First-principles data

Crystal; Space group; System; Method; Remark; Result; observed
Ti2Pt3S2Se8; P-3m1; -; GFN1-xTB (tight binding); -; DOS within ~0.4 eV of EF 0.868 states/eV per atom; -
wolframite-type iron(II) tungstate; -; NSP calculation; DFT (PBEsol); doubtful: the average over energy may be far from the value at the Fermi level itself, and can even change the other way; DOS within ~0.4 eV of EF 0.638 states/eV per atom; -
ordered Ta0.5Nb0.5N; P3m1, No. 156; uniaxial strain ε = -2% along [11-20]; AM05; -; DOS within ~0.4 eV of EF 0.183 states/eV per atom; -
C14 Laves phase TiFe2; -; -0.8% biaxial strain parallel to (0001); r2SCAN meta-GGA; doubtful; "DOS within ~0.4 eV of EF 0.734 states/eV per atom; electron spin polarization in an energy window around EF -10.02 %; maximum local spin moment 2.027 μ_B"; TiFe2 (P63/mmc): ordered moment 1.4 μB (for Fe, the largest, on the 6h site, at 4 K)
In6NP3Sb2; P3m1, No. 156; -; rSCAN; doubtful: the k-mesh, or the interpolation on it, may be too coarse; DOS within ~0.4 eV of EF 0.073 states/eV per atom; -
ordered Zr0.25Hf0.75Si2; Cm, No. 8; -; r2SCAN meta-GGA; -; DOS within ~0.4 eV of EF 0.222 states/eV per atom; -
Ti5Nb5Ge6; Amm2, No. 38; uniaxial strain ε = +3.6% along [100]; DFT (PBEsol); -; "DOS within ~0.4 eV of EF 0.762 states/eV per atom; E_strain 17.89 meV atom⁻¹; axial stress under uniaxial loading (tensile positive) 9.441 GPa"; -
Ir2PtCuAl8; C222; -1.2% uniaxial strain along [001]; RPBE; doubtful: the average over energy may be far from the value at the Fermi level itself, and can even change the other way; DOS within ~0.4 eV of EF 0.424 states/eV per atom; -